evGW0@PBEsol run on scandium tungsten nitride (ScWN₃) in Ama2 finished: calculated Eg = 2.21 eV
LMBJ run on calcium yttrium tin oxide (CaY₂SnO₆) in R3, (101̄0) biaxial strain, ε∥ = +4.5%, ε⊥ = 0 finished: calculated Eg = 5.19 eV
PBE0 run on nickel palladium silver oxide (NiPdAg₂O₄) in P2/m, (001) in-plane biaxial strain of +1% finished: calculated Eg = 2.36 eV
PBEsol+SOC run on Li₃Tl intermetallic in Fm3̄m, (111) biaxial strain, ε∥ = +1%, ε⊥ = 0 finished: calculated Eg = 0.00 eV
HSE06 run on Ge₃Sn₆C in R3m, 6 GPa finished: calculated Eg = 0.00 eV
HISS run on SnSb₂Te₄ in R3̄m, (0001) in-plane biaxial strain of +2.4% finished: calculated Eg = 0.52 eV
PBEsol run on Ruddlesden-Popper Ba₂ZrO₄ in I4/mmm finished: calculated Eg = 3.00 eV
HISS run on SnS₂ (tin disulfide) in Pnnm, fixed PbS₂ cell finished: calculated Eg = 0.92 eV; vs measured: unstrained SnS2 (P-3m1): optical gap = 2.29 eV (300 K, piezoreflectance)